{"compound": "NbGeSe", "space_group": "No. 129", "method": "LDA", "remark": "doubtful: the cells may differ in a second way, such as a distortion that only some of them made, so their differences needn't come from the stated change", "density of states within about 0.4 eV of the Fermi energy [states/eV per atom]": 0.508}
{"compound": "TiTa₅C₆", "space_group": "No. 164", "method": "PBEsol", "density of states within about 0.4 eV of the Fermi energy [states/eV per atom]": 0.307, "arithmetic mean of the Voigt and Reuss shear moduli [GPa]": 219.4, "polycrystalline Young's modulus (Hill) [GPa]": 538.5, "elastic stiffness coefficient c11 [GPa]": 609.4, "elastic stiffness coefficient c12 [GPa]": 171.1, "elastic stiffness coefficient c13 [GPa]": 209.3, "lab value": "TiTa5C6 (alloy, Fm-3m): Young's modulus = 544 GPa"}
{"compound": "Sn7Ge4Si", "space_group": "P3m1", "method": "HSE06", "density of states within about 0.4 eV of the Fermi energy [states/eV per atom]": 0.062}
{"compound": "MnFe", "space_group": "No. 59", "method": "PBEsol", "density of states within about 0.4 eV of the Fermi energy [states/eV per atom]": 1.205}
{"compound": "ZrTi2O", "space_group": "Cmmm", "method": "BLYP", "density of states within about 0.4 eV of the Fermi energy [states/eV per atom]": 0.687}
{"compound": "VAu", "space_group": "No. 10", "method": "LDA", "remark": "doubtful: the cells may differ in a second way, such as a distortion that only some of them made, so their differences needn't come from the stated change", "density of states within about 0.4 eV of the Fermi energy [states/eV per atom]": 1.130}
{"compound": "FeCo2InGa3", "space_group": "C2/m", "method": "HISS", "density of states within about 0.4 eV of the Fermi energy [states/eV per atom]": 0.216, "spin polarisation of the electronic states near the Fermi level [%]": 2.33, "largest atomic spin magnetic moment [Bohr magnetons]": 2.792}
{"compound": "In₅B₂PSb₆", "space_group": "No. 160", "method": "r2SCAN+D3(BJ)-ATM", "density of states within about 0.4 eV of the Fermi energy [states/eV per atom]": 0.075}
{"compound": "Sr3Ca3CoCu2Al3", "space_group": "Cm", "method": "HSE03+SOC", "density of states within about 0.4 eV of the Fermi energy [states/eV per atom]": 0.766}
{"compound": "CSi5", "space_group": "C2/m", "method": "r2SCAN", "density of states within about 0.4 eV of the Fermi energy [states/eV per atom]": 0.049}
{"compound": "MnCo₃B₂", "space_group": "No. 42", "method": "r2SCAN", "density of states within about 0.4 eV of the Fermi energy [states/eV per atom]": 0.556, "spin polarisation of the electronic states near the Fermi level [%]": -22.24, "max. Γ phonon freq. (computed cell) [cm^-1]": 587.8, "largest atomic spin magnetic moment [Bohr magnetons]": 2.919}
{"compound": "Ti₂CuHg", "space_group": "No. 123", "method": "OFR2", "remark": "doubtful: the cells may be in different spin or electronic states, so their differences needn't come from the stated change", "density of states within about 0.4 eV of the Fermi energy [states/eV per atom]": 1.148, "ΔH_mix relative to TiHg (P4/mmm) and TiCu (P4/mmm) [meV/atom]": 48.38}
{"compound": "ordered FeSn₀.₅Si₀.₅", "space_group": "No. 71", "method": "r2SCAN", "density of states within about 0.4 eV of the Fermi energy [states/eV per atom]": 0.660, "max. Γ phonon freq. (computed cell) [cm^-1]": 295.6}
{"compound": "AlNb2MoW2", "space_group": "C2/m", "method": "PBEsol", "density of states within about 0.4 eV of the Fermi energy [states/eV per atom]": 0.763, "arithmetic mean of the Voigt and Reuss shear moduli [GPa]": 71.97, "polycrystalline Young's modulus (Hill) [GPa]": 195.1, "max. Γ phonon freq. (computed cell) [cm^-1]": 333.7, "ΔH_mix relative to AlNb₂Mo₃ (Cmmm) and AlNb₂W₃ (Cmmm) [meV/atom]": 10.04, "Hill-averaged Poisson ratio": 0.355}
{"compound": "BaCoIrAs2", "space_group": "F222", "method": "LDA", "density of states within about 0.4 eV of the Fermi energy [states/eV per atom]": 0.706}
{"compound": "Hf₂TiRh₉", "space_group": "No. 164", "method": "HSE06", "density of states within about 0.4 eV of the Fermi energy [states/eV per atom]": 0.570, "arithmetic mean of the Voigt and Reuss shear moduli [GPa]": 141.3, "polycrystalline Young's modulus (Hill) [GPa]": 356.7, "elastic stiffness coefficient c11 [GPa]": 460.3, "elastic stiffness coefficient c12 [GPa]": 156.3, "elastic stiffness coefficient c13 [GPa]": 132.7}
{"compound": "WAl", "space_group": "P-1", "system": "on the lattice of WPt", "method": "r2SCAN+SOC", "density of states within about 0.4 eV of the Fermi energy [states/eV per atom]": 0.462}
{"compound": "CuPb₂As₃", "space_group": "No. 9", "method": "r2SCAN", "density of states within about 0.4 eV of the Fermi energy [states/eV per atom]": 0.224, "max. Γ phonon freq. (computed cell) [cm^-1]": 232.9}
{"compound": "Ba₈PdPtP₂", "space_group": "No. 12", "method": "WC", "density of states within about 0.4 eV of the Fermi energy [states/eV per atom]": 0.762}
{"compound": "Hf₂Zr₃MoN₆", "space_group": "No. 189", "method": "PBEsol", "density of states within about 0.4 eV of the Fermi energy [states/eV per atom]": 0.368, "arithmetic mean of the Voigt and Reuss shear moduli [GPa]": 153.1, "polycrystalline Young's modulus (Hill) [GPa]": 388.5, "elastic stiffness coefficient c11 [GPa]": 512.7, "elastic stiffness coefficient c12 [GPa]": 156.1, "elastic stiffness coefficient c13 [GPa]": 156.0}
{"compound": "Ga₇NAs₆", "space_group": "No. 160", "system": "at the lattice parameters of Ga₇NP₆", "method": "r2SCAN+SOC", "density of states within about 0.4 eV of the Fermi energy [states/eV per atom]": 0.036}
{"compound": "fluorite-type cobalt disilicide", "method": "LDA", "density of states within about 0.4 eV of the Fermi energy [states/eV per atom]": 0.316}
{"compound": "NbW2B6", "space_group": "R-3m", "method": "PBEsol", "density of states within about 0.4 eV of the Fermi energy [states/eV per atom]": 0.354}
{"compound": "Ti₈NbVCo₂", "space_group": "No. 139", "system": "+3% biaxial strain in (001), no Poisson relaxation", "method": "HSE06", "density of states within about 0.4 eV of the Fermi energy [states/eV per atom]": 1.187}
{"compound": "Ta₄ZrNbW₂Co₄", "space_group": "No. 38", "system": "+1.5% biaxial strain in (001), no Poisson relaxation", "method": "r2SCAN", "density of states within about 0.4 eV of the Fermi energy [states/eV per atom]": 0.906, "strain energy per atom [meV/atom]": 10.32, "average in-plane stress (tensile positive) [GPa]": 6.860}
{"compound": "GaAlNAs", "space_group": "No. 31", "method": "LAK", "density of states within about 0.4 eV of the Fermi energy [states/eV per atom]": 0.030}
{"compound": "Nb₃Fe₃Ni₃In₂Ga", "space_group": "No. 44", "method": "r2SCAN", "density of states within about 0.4 eV of the Fermi energy [states/eV per atom]": 0.519, "spin polarisation of the electronic states near the Fermi level [%]": -9.71, "max. Γ phonon freq. (computed cell) [cm^-1]": 241.3, "largest atomic spin magnetic moment [Bohr magnetons]": 1.804, "ΔH_mix relative to NbFeNiGa (F-43m) and NbFeNiIn (F-43m) [meV/atom]": 6.899}
{"compound": "ZrTa3Si2Ge2Te4", "space_group": "Fmm2", "method": "r2SCAN+D3(BJ)", "density of states within about 0.4 eV of the Fermi energy [states/eV per atom]": 0.369, "max. Γ phonon freq. (computed cell) [cm^-1]": 377.5, "ΔH_mix relative to ZrTa₃Si₄Te₄ (I4mm) and ZrTa₃Ge₄Te₄ (I4mm) [meV/atom]": 5.211}
{"compound": "Lu3BiSb2O6", "space_group": "C2/m", "method": "r2SCAN", "remark": "doubtful: the k-mesh, or the interpolation on it, may be too coarse", "density of states within about 0.4 eV of the Fermi energy [states/eV per atom]": 0.169, "ΔH_mix relative to LuBiO₂ (R-3m) and LuSbO₂ (R-3m) [meV/atom]": -2.212}
{"compound": "PdNiCuIn", "space_group": "No. 2", "method": "r2SCAN", "remark": "doubtful: the average over energy may be far from the value at the Fermi level itself, and can even change the other way", "density of states within about 0.4 eV of the Fermi energy [states/eV per atom]": 0.375}
{"compound": "corundum-type vanadium(III) oxide", "method": "LDA", "density of states within about 0.4 eV of the Fermi energy [states/eV per atom]": 0.858, "spin polarisation of the electronic states near the Fermi level [%]": 41.60, "largest atomic spin magnetic moment [Bohr magnetons]": 1.038, "lab value": "ordered moment = 1.2 μB (for V)"}
{"compound": "Mg6La4CdAg", "space_group": "Fmm2", "method": "HSEsol", "density of states within about 0.4 eV of the Fermi energy [states/eV per atom]": 0.656}